MGGAC gives Hg3PI3 in Pm a calculated max. energy gap near E_F of 1.712 eV and a calculated electronic gap between occupied and empty levels of 1.712 eV.

B1WC predicts that neutral V_Pb (site 2 of 2) in Pb3CdSeTe3 in Pmmm (32-atom cell) (remark: doubtful) has a calculated max. energy gap near E_F of 0.315 eV and a calculated electronic gap between occupied and empty levels of 0.315 eV.

HSE gives neutral Ti_In (site 1 of 2) in CaIn2TiO6 in R3 (40-atom cell) a calculated max. energy gap near E_F of 4.247 eV, a calculated electronic gap between occupied and empty levels of 0.126 eV, a net magnetic moment of the simulation cell (spin only) of 1 μ_B and a maximum site-projected spin moment of 0.391 μ_B.

LDA gives Sb_Ta in Ta2O5 in Pmmn (6.25% Sb) a calculated max. energy gap near E_F of 2.249 eV and a calculated electronic gap between occupied and empty levels of 2.249 eV. In the lab, undoped Ta2O5 (phase not stated) shows a band gap of 3.85 eV (crystalline).

r²SCAN gives N_O (next to 2 La and 3 Y) in LaY4LuO9 in Cm (1 in 27) a calculated max. energy gap near E_F of 2.562 eV and a calculated electronic gap between occupied and empty levels of 1.152 eV.

HISS+SOC gives a neutral Te vacancy (site 3 of 3) in In8Te3Se4S in P3m1 (48-atom cell) a calculated max. energy gap near E_F of 0.828 eV and a calculated electronic gap between occupied and empty levels of 0.828 eV.

r2SCANh+SOC predicts that B_Ga (site 2 of 2) in Ga3AlP2Sb2 in Cmm2 (1 in 12) has a calculated max. energy gap near E_F of 0.890 eV and a calculated electronic gap between occupied and empty levels of 0.890 eV.

HSE predicts that In2Ga2PAs3 in Cmm2 has a calculated max. energy gap near E_F of 0.846 eV and a calculated electronic gap between occupied and empty levels of 0.846 eV.

HSE predicts that W_Si in MgCu2SiSe4 in Pmn21 (1 in 4) has a calculated max. energy gap near E_F of 1.576 eV, a calculated electronic gap between occupied and empty levels of 1.576 eV, a net magnetic moment of the simulation cell (spin only) of 2 μ_B and a maximum site-projected spin moment of 1.469 μ_B.

HSE gives Y_Bi in GeBi2Te4 in R-3m (12.5% Y) a calculated max. energy gap near E_F of 1.272 eV and a calculated electronic gap between occupied and empty levels of 1.272 eV. Experiment gives undoped GeBi2Te4 (R-3m) a band gap of 0.18 eV.

HSE predicts that Zn_Al (next to 1 As and 3 P) in Al6P5As in C222 (1 in 24) has a calculated max. energy gap near E_F of 2.019 eV and a calculated electronic gap between occupied and empty levels of 0.000 eV.

HSE predicts that K2NaInBr4 in P2/m has a calculated max. energy gap near E_F of 3.740 eV and a calculated electronic gap between occupied and empty levels of 3.740 eV.

HSE predicts that I_S (site 3 of 3) in a sheet of Zr4S7Se (1 in 21) has a calculated max. energy gap near E_F of 1.719 eV and a calculated electronic gap between occupied and empty levels of 0.000 eV.

DD-RSH-CAM predicts that Ga_Zn in Y2ZnO4 in C2/m (1 in 4) has a calculated max. energy gap near E_F of 2.713 eV, a calculated electronic gap between occupied and empty levels of 2.139 eV, a net magnetic moment of the simulation cell (spin only) of 1 μ_B and a maximum site-projected spin moment of 0.076 μ_B.

PBE0 predicts that Cd_Cu in Li5CuO4 in C2/m (1 in 7) has a calculated max. energy gap near E_F of 2.450 eV, a calculated electronic gap between occupied and empty levels of 2.450 eV, a net magnetic moment of the simulation cell (spin only) of 1 μ_B and a maximum site-projected spin moment of 0.204 μ_B.

LDA predicts that Sn_Al in Sc2GaAlN4 in P2/m (1 in 4) has a calculated max. energy gap near E_F of 1.202 eV and a calculated electronic gap between occupied and empty levels of 0.000 eV.

GGA-PBEsol predicts that defect chalcopyrite ZnAl2Te4 has a calculated max. energy gap near E_F of 1.545 eV and a calculated electronic gap between occupied and empty levels of 1.545 eV.

WC gives Ge_Al in CsAlTe2 in I4/mcm (1 in 8) a calculated max. energy gap near E_F of 0.909 eV and a calculated electronic gap between occupied and empty levels of 0.017 eV.

HISS gives ilmenite ZnSnO3 a calculated max. energy gap near E_F of 4.696 eV and a calculated electronic gap between occupied and empty levels of 4.696 eV. In experiments on it, the band gap is 3.7 eV (powder, optical absorption).

revPBE0 gives Cs2RbAlCl6 in Fm-3m a calculated max. energy gap near E_F of 6.711 eV and a calculated electronic gap between occupied and empty levels of 6.711 eV.

r²SCAN predicts that CdZn3S3Se in P3m1 has a calculated max. energy gap near E_F of 1.250 eV and a calculated electronic gap between occupied and empty levels of 1.250 eV.

HSE gives As_Se in AgAlGeSe4 in I-4 (1 in 20) a calculated max. energy gap near E_F of 1.224 eV, a calculated electronic gap between occupied and empty levels of 1.224 eV, a net magnetic moment of the simulation cell (spin only) of 1 μ_B and a maximum site-projected spin moment of 0.395 μ_B. Experiment gives undoped AgAlGeSe4 (phase not stated) a band gap of 2.02 eV.

HSE predicts that S_O (site 1 of 4) in CaZn7O8 in P3m1 (12.5% S) has a calculated max. energy gap near E_F of 2.559 eV and a calculated electronic gap between occupied and empty levels of 2.559 eV.

HSE gives neutral Se_Te in SrAl2Se2Te2 in Cccm (28-atom cell) a calculated max. energy gap near E_F of 2.964 eV and a calculated electronic gap between occupied and empty levels of 2.964 eV.

HSE predicts that Ba2OsH6 in Fm-3m has a calculated max. energy gap near E_F of 3.132 eV and a calculated electronic gap between occupied and empty levels of 3.132 eV.

HSE predicts that Be2HgZnTe4 in P3m1 has a calculated max. energy gap near E_F of 1.526 eV and a calculated electronic gap between occupied and empty levels of 1.526 eV.

GGA-PBEsol predicts that Te_Cd in cubic CdSe in F-43m (6.25% Te) (remark: doubtful) has a calculated max. energy gap near E_F of 0.466 eV. As measured, undoped CdSe (sphalerite, F-43m) has a band gap of 1.7 eV (300 K, direct).

HSE06+D3(BJ) gives a neutral S vacancy (site 2 of 2) in In5GaSe4S2 in P3m1 (36-atom cell) a calculated max. energy gap near E_F of 1.058 eV and a calculated electronic gap between occupied and empty levels of 1.058 eV.

r2SCAN+D3(BJ)-ATM gives Sc substituting for Zr (site 1 of 2) in Zr3TiO8 in Cmmm (1 in 6) a calculated max. energy gap near E_F of 3.134 eV and a calculated electronic gap between occupied and empty levels of 0.000 eV.

HSE predicts that As substituting for Te in MgCu2GeTe4 in I-42m (25% As) has a calculated max. energy gap near E_F of 0.711 eV and a calculated electronic gap between occupied and empty levels of 0.000 eV.

HLE16 predicts that neutral V_Cd (next to 1 S and 3 Te) in CdZn3STe3 in Pm (32-atom cell) has a calculated max. energy gap near E_F of 1.920 eV and a calculated electronic gap between occupied and empty levels of 0.000 eV.

MVS predicts that SnPt2S2Se4 in C2/m has a calculated max. energy gap near E_F of 0.929 eV and a calculated electronic gap between occupied and empty levels of 0.929 eV.